| Formula | Symmetry | System | measured | Functional | Volume [Å³/atom] |
|---|---|---|---|---|---|
| GeSb2Te4 | R3m | - | - | rVV10 | 33 |
| In8Te4Se3S | P3m1 | - | - | PET-OMat-S+D3(BJ) (machine-learned potential) | 32 |
| WMoP2As2 | Cm | -1% biaxial strain in the (100) plane | - | DFT (PBEsol) | 15 |
| Ho3Ni2Al9 | Immm | - | - | DFT (PBE) | 18 |
| GeSi4C4Sn | P3m1 | +2% biaxial strain in the (10-10) plane | - | r2SCAN meta-GGA | 14 |
| CuInCl4 | Cmmm | at 6 GPa | - | DFT (PBEsol) | 20 |
| SiO2 | I41/amd | - | SiO2 (P3121): volume = 12.62 Å³/atom (diffraction) | PET-OMAD-S (machine-learned potential) | 9 |
| Fe2Co6NiSi3 | I4/mmm | +2% uniaxial strain along [100] | - | DFT (PBEsol) | 11 |
| MgCd2ZnS4 | Pm | +2.4% biaxial strain in the (001) plane | - | DFT-LDA | 22 |
| Sr2TiSnO6 | P4/mmm | - | - | rigid-ion Morse (force field) | 13 |
| Ga4Al2P5Sb | Cm | -1.6% biaxial strain in the (010) plane | - | GFN1-xTB (tight binding) | 22 |
| Mg2HgSn2S5 | I4/mmm | - | - | vdW-DF-cx | 21 |
| SnGeSi2O8 | C2 | -0.8% uniaxial strain along [100] | - | rigid-ion Morse (force field) | 19 |
| paraelectric LiNbO3 | - | - | volume = 10.29 Å³/atom (diffraction) | r2SCAN meta-GGA | 11 |
| CoCu2Al | Immm | +0.75% biaxial strain in the (001) plane | - | DFT (PBEsol) | 12 |
| NaFeAs | P4/nmm | -3% biaxial strain in the (001) plane | - | DFT (PBE) | 18 |
| 10H-ZnS | P63mc | +4.5% uniaxial strain along [0001] | unstrained ZnS (10-layer polytype, P63mc): volume = 19.76 Å³/atom (diffraction) | PET-MAD-S 1.6 (machine-learned potential) | 20 |
| CuGaO2 | Pna21 | -0.5% biaxial strain in the (100) plane | unstrained CuGaO2 (Pna21): volume = 11.90 Å³/atom (293 K, diffraction) | PET-OMat-S (machine-learned potential) | 12 |
| SiGe | P3m1 | - | - | PET-MAD-S 1.6 (machine-learned potential) | 21 |
| Ba3Zr2O7 | I4/mmm | - | - | rigid-ion Morse (force field) | 16 |
| BiSbSe4 | Cmcm | - | - | DFT (PBEsol) | 32 |
| Ti2RuSeS2 | C2 | - | - | PET-OMat-S (machine-learned potential) | 16 |
| PdRuSi2 | Pmc21 | - | - | SevenNet-l3i5 (machine-learned potential) | 14 |
| WSTe | P63mc | - | - | r2SCAN+D3(BJ) | 21 |